NiPdSi2O8 (Imm2) | PBEsol | atomic volume 8.7 Å^3/atom
orthorhombic CrRu<sub>3</sub> (Pmm2) | PBEsol | atomic volume 12.9 Å^3/atom
purple plague (AuAl2) (Fm-3m), -1% uniaxial strain along [110] | TM | atomic volume 17.8 Å^3/atom [expt.: unstrained AuAl2 (Fm-3m): volume = 18.00 Å³/atom (diffraction)]
tetragonal Mn<sub>8</sub>Ge (I4/mmm), -0.8% equibiaxial strain in (001) | PBEsol | atomic volume 10.7 Å^3/atom
In2S3 (R-3m) | rev-vdW-DF2 | atomic volume 24.4 Å^3/atom [expt.: In2S3 (R-3c): volume = 21.83 Å³/atom (diffraction)]
trigonal ScSnIO<sub>6</sub> (P312) | MS-B86bl | atomic volume 12.7 Å^3/atom
monoclinic NbWMoSe<sub>6</sub> (Cm), under an applied pressure of 2 GPa | HSE06+D3(BJ) | atomic volume 18.6 Å^3/atom
monoclinic Hf<sub>3</sub>Ti<sub>2</sub>S<sub>5</sub>Se<sub>5</sub> (Cm) | rVV10 | atomic volume 23.2 Å^3/atom
trigonal Ta<sub>2</sub>Mo<sub>2</sub>CN<sub>3</sub> (P3m1), ε_[0001] = -1%, uniaxial | PET-MAD-S 1.6 (machine-learned potential) | atomic volume 10.6 Å^3/atom
tetragonal CsK<sub>3</sub>S<sub>2</sub> (I-42d) | MACE-MPA-0 (machine-learned potential) | atomic volume 38.0 Å^3/atom
C3H9In (P42/n) | rVV10 | atomic volume 9.9 Å^3/atom [expt.: volume = 10.27 Å³/atom (100 K, diffraction)]
trigonal MoSiGe (P3<sub>2</sub>12), +1.5% equibiaxial strain in (11-20) | r2SCAN | atomic volume 14.5 Å^3/atom
orthorhombic TiAu<sub>4</sub> (Pnma), +0.75% equibiaxial strain in (001) | PBEsol | atomic volume 16.7 Å^3/atom
tetragonal LaCoSi (P4/nmm) | r2SCAN | atomic volume 20.1 Å^3/atom
cubic LiNbRhIn (F-43m) | MS0 | atomic volume 15.5 Å^3/atom
rhombohedral Ca<sub>4</sub>RuO<sub>6</sub> (R-3c), ε_[0001] = -2.4%, uniaxial | PBEsol | atomic volume 12.4 Å^3/atom
Ta (Im-3m) | MS-B86bl | atomic volume 17.8 Å^3/atom [expt.: volume = 18.06 Å³/atom (diffraction)]
orthorhombic Sc<sub>3</sub>GaAlSb<sub>5</sub> (Imm2) | PBEsol | atomic volume 32.5 Å^3/atom
orthorhombic Nb<sub>6</sub>MoCu<sub>5</sub> (Immm) | PBEsol | atomic volume 15.0 Å^3/atom
orthorhombic La<sub>2</sub>OsRhSi<sub>4</sub> (Amm2), ε_[100] = +2%, uniaxial | PBEsol | atomic volume 18.8 Å^3/atom
orthorhombic Ce<sub>2</sub>N<sub>2</sub>Cl<sub>5</sub> (Cmmm), under an applied pressure of 3 GPa | MACE-MPA-0 (machine-learned potential) | atomic volume 26.5 Å^3/atom
monoclinic Cd<sub>6</sub>S<sub>2</sub>Se<sub>3</sub>Te (Cm) | LDA | atomic volume 27.4 Å^3/atom
triclinic C<sub>12</sub>H<sub>4</sub>I<sub>4</sub>O<sub>2</sub>S<sub>4</sub> (P-1) | r2SCAN+D3(BJ) | atomic volume 16.9 Å^3/atom [expt.: volume = 17.76 Å³/atom (300 K, diffraction)]
rhombohedral Sr<sub>3</sub>Ta<sub>2</sub>O<sub>8</sub> (R-3m) | PBEsol | atomic volume 15.6 Å^3/atom